## lead zirconate (space group P4mm, No. 99)
GGA-PBE results
energy of formation: -2.48 eV per atom

## ZnIn4GeN6 (space group Cm)
GGA-PBE results
mean distance from the Ge site to its 4 nearest neighbours: 1.904 Å

## L10 PdPt
BLYP results
density of states within about 0.2 eV of the Fermi level: 2.058 states/eV per atom
mean Fermi velocity: 2.936 10⁵ m/s
shear modulus (Hill average): 34.93 GPa
Young's modulus (Hill average): 97.75 GPa
elastic constant C11: 230.7 GPa
elastic constant C12: 115.4 GPa

## ZrP<sub>2</sub>S<sub>6</sub> (space group Fdd2, No. 43), +2.4% biaxial strain in the (100) plane, other dimensions held
GGA-PBEsol results
hole mass (harmonic mean over directions): 1.462 m_e
energy relative to the unstrained cell: 3.873 meV/atom
mean in-plane stress, positive in tension: 1.007 GPa

## Al2NP (space group R3m)
PBE+D3 results
remark: without LO-TO splitting
top optical phonon: 639 cm⁻¹

## wurtzite GaN (space group P63mc)
DFT-LDA results
bulk modulus: 215 GPa
experimental value: bulk modulus = 187 GPa (wurtzite, high-pressure X-ray diffraction)

## α-zirconium (space group P6<sub>3</sub>/mmc, No. 194)
PET-OMAD-S (machine-learned potential) results
remark: without LO-TO splitting
top optical phonon: 162 cm⁻¹

## PdNiGe<sub>2</sub> (space group Pmc2<sub>1</sub>, No. 26), -1.5% uniaxial strain along [010]
GGA-PBEsol results
volume: 14.4 Å³ per atom

## Ba<sub>3</sub>NP (space group Pm-3m, No. 221)
GGA-PBEsol results
lowest optical phonon at the zone centre (negative if imaginary): -196.1 cm⁻¹

## Ta<sub>3</sub>VO<sub>10</sub> (space group Pm, No. 6), +0.8% biaxial strain in the (001) plane
GGA-PBE results
volume: 13.9 Å³ per atom

## ordered Ga<sub>0.8</sub>Al<sub>0.2</sub>Sb (space group I-4m2, No. 119)
DFT-LDA results
transverse speed of sound in a polycrystal: 2.503 km/s
elastic Debye temperature: 272.6 K

## ordered ReSSe<sub>0.5</sub>Te<sub>0.5</sub> (space group P3m1, No. 156)
PBE+D3(BJ) results
net moment: 0.08 μB per atom

## ordered Ta<sub>0.25</sub>Nb<sub>0.75</sub>N (space group C2, No. 5)
DFT-LDA results
calculated smallest direct gap: 0.635 eV

## SrTe<sub>2</sub> (space group I4/mcm, No. 140)
WC results
shear modulus (Hill average): 20.02 GPa
Young's modulus (Hill average): 51.18 GPa
elastic constant C11: 62.16 GPa
elastic constant C12: 42.70 GPa
elastic constant C13: 22.16 GPa
elastic constant C33: 54.24 GPa

## Pb2ZrTiO6 (space group I4mm), +0.8% uniaxial strain along [001]
GGA-PBEsol results
remark: without LO-TO splitting
top optical phonon: 798 cm⁻¹

## Ga<sub>2</sub>AlAsSb<sub>2</sub> (space group Imm2, No. 44), +3% shear strain between [001] and [100]
SevenNet-0 (machine-learned potential) results
energy relative to the unstrained cell: 1.679 meV/atom
shear stress: 0.643 GPa

## wurtzite indium antimonide (space group P6<sub>3</sub>mc, No. 186)
r²SCAN results
lowest optical phonon at the zone centre (negative if imaginary): 32.16 cm⁻¹

## delafossite copper indium oxide (space group R-3m, No. 166), +0.8% biaxial strain in the (11-20) plane
SevenNet-l3i5 (machine-learned potential) results
remark: without LO-TO splitting
top optical phonon: 604 cm⁻¹
experimental value: unstrained CuInO2 (3-layer polytype, R-3m): highest zone-centre phonon = 678 cm⁻¹ (powder, Raman)

## IrCuAl (space group F-43m, No. 216)
GGA-PBEsol results
remark: doubtful
resistivity times mean free path, ρλ (mean over directions): 14.85 10⁻¹⁶ Ω m²

## cubic strontium titanate (space group Pm-3m, No. 221), +1% uniaxial strain along [110]
DFT-LDA results
energy relative to the unstrained cell: 1.101 meV/atom
uniaxial stress, positive in tension: 3.130 GPa

## ScInO<sub>3</sub> (space group P6<sub>3</sub>/mmc, No. 194)
GGA-PBE results
energy of formation: -2.48 eV per atom

## Al2B2N3P (space group Pmm2)
PBE+D3(BJ) results
calculated smallest direct gap: 1.149 eV

## InGaZnO4 (space group R3m), -1.2% uniaxial strain along [0001]
GGA-PBEsol results
mean transverse strain: 0.404 %

## Ta<sub>3</sub>Ni<sub>4</sub> (space group R-3, No. 148)
GGA-PBE results
density: 13.14 g/cm³
mean distance to the nearest neighbour: 2.477 Å
lattice constant a: 11.58 Å
lattice constant c: 5.079 Å
mean distance from the Ta site to its 10 nearest neighbours: 2.673 Å